Simulation summary

We ran r2SCAN+rVV10 on LiBiTiO4 [No. 14] and found that its effective mass of electrons is 1.03 m_e.
We ran r²SCAN on the (101) facet of Ca2Cu2Si [No. 139] (remark: perhaps lowered by a distortion) and found that its specific surface energy is 0.49 J/m².
We ran GGA-PBEsol on Sc6Hf2N7 [No. 164] and found that its bulk modulus is 204 GPa.
When a C interstitial (C_i) in Pt6B [No. 15] is calculated with r²SCAN, the C–host binding energy for a single guest atom is -1.40 eV, the volume occupied by a single inserted C atom is 11.5 Å³ and the change in the cell's net magnetic moment due to a single carbon interstitial is 0.00 μ_B.
We ran r²SCAN on Co7Ge2 [C2/m] and found that its site magnetic moment (max.) is 1.75 μ_B, its magnetization is 1.25 T, its Fermi-level spin polarization magnitude is 65 % and its energy change from FM to the most stable non-FM ordering is 33 meV per magnetic atom.
We ran r2SCAN+U on Ni3Rh2O6 [No. 12] and found that its volume per atom is 10.2 Å³/atom.
When AsP6 [No. 3] is calculated with HSE, the calculated band gap Eg is 2.02 eV.
When Ba10Ni5Ta4O30 [R-3m] is calculated with r2SCAN+U, the D_calc is 6.91 g/cm³ and the ΔE vs. competing phases is 22 meV atom⁻¹.
When the (110) facet of ScCo2 [No. 227] is calculated with r²SCAN, the specific surface energy is 2.20 J/m².
We ran r²SCAN on AgAl4O7 [No. 12] and found that its calculated band gap Eg is 0.58 eV.
When the (011) facet of trinickel boride [No. 62] (nonmagnetic calculation) is calculated with r²SCAN, the WF is 4.80 eV.
We ran r2SCAN+U on LiNd3CuHf(SO4)4(TeO3)4 [No. 1] and found that its D_calc is 5.11 g/cm³.
When SrTe2 [I4/mcm] is calculated with r2SCAN+rVV10, the volume per atom is 34.5 Å³/atom.
When Cu2CdSiSe4 [No. 31] is calculated with an optimally tuned hybrid (PBE-based), the tuned short-range exact-exchange admixture is 26.6 % and the quadratic spread of the Wannier function used to tune the functional is 4.34 Å².
We ran r2SCAN+U on MgNi3O4 [P63mc] and found that its magnetic moment is 0.00 μB/atom.
When the (10-2) facet of β-CsBiS2 [No. 14] is calculated with r²SCAN, the specific surface energy is 0.22 J/m².
We ran r²SCAN on Co4ZnB4 [No. 71] and found that its volume per atom is 8.5 Å³/atom.
When the (110) facet of GdCuHg10Se4S8 [No. 1] is calculated with r2SCAN+rVV10, the specific surface energy is 0.42 J/m².
We ran HSE on Na7SrAl8O15N [No. 1] and found that its calculated band gap Eg is 3.71 eV.
When CsZr3CoP2S2 [No. 166] is calculated with GGA-PBEsol, the D_calc is 5.61 g/cm³, the ΔE vs. competing phases is 23 meV atom⁻¹ and the DOS(EF) is 0.26 per eV per atom.
When Li on Zn's site in ZnIBr [Pmmn] is calculated with derived from HSE06, and from the study of a defect (r2SCAN+rVV10, against HSE06's band edges, with one trapped carrier's self-interaction removed), the energy separation between the dopant's acceptor level and the closer band edge is 0.91 eV.
We ran HSE06+D3 on AuAlTe2 [I-42d] and found that its formation energy is -0.29 eV atom⁻¹.
When TiRu4Si3 [No. 229] is calculated with r²SCAN, the D_calc is 8.75 g/cm³, the ΔE vs. competing phases is 9 meV atom⁻¹ and the cohesive energy per atom is 6.29 eV atom⁻¹.
We ran RPBE on the (100) surface of AgPd7O12 [P2/m] and found that its E_ads of OH (RPBE) is 0.96 eV, its E_ads of OOH (RPBE) is 4.01 eV and its RPBE adsorption energy difference (OH minus OOH) is -3.05 eV.
We ran r²SCAN on LuTe2 [No. 58] and found that its magnetic moment is 0.00 μB/atom.
We ran r²SCAN on ScIr2Si2 [No. 139] and found that its shear elastic modulus is 102 GPa and its elastic modulus (E) is 261 GPa.
When Na substituting for Ca (Na_Ca) in Ba3Ca4H12Cl2 [No. 174] is calculated with derived from HSE06, and from the study of a defect (r2SCAN, against HSE06's band edges), the energy separation between the dopant's acceptor level and the closer band edge is 1.71 eV.
We ran a search for surface states (r2SCAN+rVV10) on MgZn2Be3Te6 [No. 33] (remark: may differ on a face or cut of like energy) and found that its calculated extent of unoccupied surface states into the band gap is 0.05 eV, its calculated extent of occupied surface states into the band gap is 0.00 eV and its calculated part of the energy gap Eg taken up by surface states is 0.05 eV.
We ran r²SCAN on HfNiP [Pnma] and found that its volume per atom is 13.7 Å³/atom.
As measured, Hf3N4 (I-43d) has a bulk modulus of 227 GPa (powder, compression measurements). When hafnium(IV) nitride [No. 12] is calculated with GGA-PBEsol, the bulk modulus is 207 GPa.
We ran r²SCAN on SrCa2B12O21 [No. 31] and found that its formation energy is -2.80 eV atom⁻¹.
When KYZn4P4 [No. 164] is calculated with HSE, the calculated smallest direct gap is 1.84 eV.